Calculated properties

crystal; space group; case; experimental value; method; remark; result
YAg; R-3m; -; YAg (Pm-3m): volume 23.52 Å³/atom (diffraction); DFT (PBEsol); -; mean atomic volume 22.9 Å³ per atom
Ir3Pt; I4/mmm; Cu substituting for Pt, 1 in 8; -; optB88-vdW; -; N(E) within ~0.4 eV of EF 1.092 states/eV per atom
Sc2GaSn3; I41/amd; -; -; optPBE-vdW; doubtful: it includes the strain energy of another functional's geometry; formation energy from the elements -0.45 eV per atom
delafossite LaCuO2; R-3m; Cd substituting for Cu, 25% Cd; -; HLE17; -; "net magnetic moment of the simulation cell (spin only) 1 Bohr magnetons; highest spin moment of any atom 0.188 Bohr magnetons"
A15 V3Ir; -; Pb_Ir center, 12.5% Pb-doped; -; r2SCAN+rVV10; -; N(E) within ~0.4 eV of EF 0.833 states/eV per atom
YPdGe2; Cmcm; -; -; DFT (r2SCAN); -; N(E) within ~0.2 eV of EF 0.302 states/eV per atom
Cr2NbMoN4; P3m1; -; -; MACE-MPA-0 (machine-learned potential); -; mean atomic volume 9.5 Å³ per atom
YCuO3; Pnma; Ca_Y center, sublattice concentration 1/8; -; DFT (PBEsol); -; substitutional energy 3.30 eV